Simulation summary

With DFT (PBE), we obtain for NbMo3 (Cmmm) a density of electronic states g(E) within roughly 0.2 eV on either side of the Fermi level of 0.503 states/eV per atom and an avg. Fermi velocity v$_F$ of 7.152 10⁵ m/s. Calculations on CrSi2-type HfSn$_2$ with r2SCAN+SOC yield a density of electronic states g(E) within roughly 0.2 eV on either side of the Fermi level of 0.388 states/eV per atom. Calculations on V3Mn3Sn2 (Pm) with SCAN (remark: doubtful) yield a density of electronic states g(E) within roughly 0.2 eV on either side of the Fermi level of 0.697 states/eV per atom, a spin polarisation of the electronic states near the Fermi level of 5.14 % and a maximum spin magnetic moment on a single atom of 2.914 μ_B. Calculations on β-LiAl (Fd-3m) (+2% biaxial strain in the (111) plane, other dimensions held) with LDA (VWN) yield a density of electronic states g(E) within roughly 0.2 eV on either side of the Fermi level of 0.182 states/eV per atom and an avg. Fermi velocity v$_F$ of 5.615 10⁵ m/s. Calculations on ZrTiN$_2$ (zirconium titanium nitride) (R$\bar{3}$m) ((0001) in-plane biaxial strain of +0.8%) with DFT (PBE) yield a density of electronic states g(E) within roughly 0.2 eV on either side of the Fermi level of 0.387 states/eV per atom, a strain energy of 1.807 meV/atom and an average in-plane stress (tensile positive) of 3.544 GPa. With DFT (PBEsol), we obtain for Ni$_4$SiGe$_3$ (Pm) a density of electronic states g(E) within roughly 0.2 eV on either side of the Fermi level of 0.297 states/eV per atom. Calculations on CoPd3Ge2Si2 (Pm) with DFT (PBEsol) yield a density of electronic states g(E) within roughly 0.2 eV on either side of the Fermi level of 0.293 states/eV per atom. With WC, we obtain for IrPt (R-3m) (-1.5% biaxial strain in the (10-10) plane) a density of electronic states g(E) within roughly 0.2 eV on either side of the Fermi level of 1.258 states/eV per atom and an avg. Fermi velocity v$_F$ of 5.053 10⁵ m/s. Calculations on intermetallic PtNi$_3$Al$_4$ (R3) (uniaxial strain ∥ [0001]: -0.5%) with DFT (PBEsol) (remark: doubtful) yield a density of electronic states g(E) within roughly 0.2 eV on either side of the Fermi level of 0.256 states/eV per atom. With r2SCAN+rVV10, we obtain for rock salt YS (Fm$\bar{3}$m) a density of electronic states g(E) within roughly 0.2 eV on either side of the Fermi level of 0.439 states/eV per atom and an avg. Fermi velocity v$_F$ of 9.039 10⁵ m/s. Calculations on In6GeS (P-6m2) (at 2 GPa) with DFT-LDA yield a density of electronic states g(E) within roughly 0.2 eV on either side of the Fermi level of 0.378 states/eV per atom. With r2SCAN meta-GGA, we obtain for TaZrTi2Si4 (Pm) a density of electronic states g(E) within roughly 0.2 eV on either side of the Fermi level of 0.426 states/eV per atom. Calculations on Hf$_4$Cr$_2$CN (P$\bar{3}$m1) with TPSS yield a density of electronic states g(E) within roughly 0.2 eV on either side of the Fermi level of 0.619 states/eV per atom, a spin polarisation of the electronic states near the Fermi level of 3.92 % and a maximum spin magnetic moment on a single atom of 2.595 μ_B. With PBE+SOC, we obtain for PbSi (lead silicide) (I$\bar{4}$m2) a density of electronic states g(E) within roughly 0.2 eV on either side of the Fermi level of 0.490 states/eV per atom and an avg. Fermi velocity v$_F$ of 11.13 10⁵ m/s. In the lab, Co0.75Mn0.25 (alloy, Fm-3m) shows an ordered moment of 0.6 μB (for Co, average moment). Calculations on intermetallic MnCo$_3$ (Pm$\bar{3}$m) with r2SCAN+rVV10 yield a density of electronic states g(E) within roughly 0.2 eV on either side of the Fermi level of 0.755 states/eV per atom, an avg. Fermi velocity v$_F$ of 3.239 10⁵ m/s, a spin polarisation of the electronic states near the Fermi level of -60.04 % and a maximum spin magnetic moment on a single atom of 3.519 μ_B. With rSCAN, we obtain for PtGe2 (Pnnm) a density of electronic states g(E) within roughly 0.2 eV on either side of the Fermi level of 0.353 states/eV per atom. Calculations on MgIn3 (Pm-3m) with WC yield a density of electronic states g(E) within roughly 0.2 eV on either side of the Fermi level of 0.392 states/eV per atom and an avg. Fermi velocity v$_F$ of 12.71 10⁵ m/s. With DFT (PBEsol), we obtain for TiIr2NiSi4 (Pm) a density of electronic states g(E) within roughly 0.2 eV on either side of the Fermi level of 0.560 states/eV per atom. Calculations on GeCSi$_6$ (R3) ((0001) biaxial strain, ε$_∥$ = -3%, ε$_⊥$ = 0) with DFT (PBEsol) yield a density of electronic states g(E) within roughly 0.2 eV on either side of the Fermi level of 0.154 states/eV per atom. When CaMnSi (P4/nmm) is measured, the ordered moment is 2.84 μB (powder, for Mn, neutron diffraction). Calculations on CaMnSi (calcium manganese silicide) (P4/nmm) with DFT (PBEsol) yield a density of electronic states g(E) within roughly 0.2 eV on either side of the Fermi level of 0.754 states/eV per atom, a spin polarisation of the electronic states near the Fermi level of -3.23 % and a maximum spin magnetic moment on a single atom of 1.929 μ_B. Calculations on layered LiNiO$_2$ with DFT (PBEsol) yield a density of electronic states g(E) within roughly 0.2 eV on either side of the Fermi level of 0.590 states/eV per atom, an avg. Fermi velocity v$_F$ of 1.654 10⁵ m/s, a spin polarisation of the electronic states near the Fermi level of 99.89 % and a maximum spin magnetic moment on a single atom of 0.736 μ_B. With RPBE, we obtain for δ′-NbN (P6$_3$/mmc) a density of electronic states g(E) within roughly 0.2 eV on either side of the Fermi level of 0.208 states/eV per atom, an avg. Fermi velocity v$_F$ of 4.392 10⁵ m/s and a ΔE relative to the WZ phase of -323.1 meV/atom. Calculations on intermetallic LaHgGa (P$\bar{6}$m2) with DFT (PBE) yield a density of electronic states g(E) within roughly 0.2 eV on either side of the Fermi level of 0.778 states/eV per atom and an avg. Fermi velocity v$_F$ of 4.128 10⁵ m/s. With DFT-LDA, we obtain for YB6 (Pm-3m) a density of electronic states g(E) within roughly 0.2 eV on either side of the Fermi level of 0.120 states/eV per atom.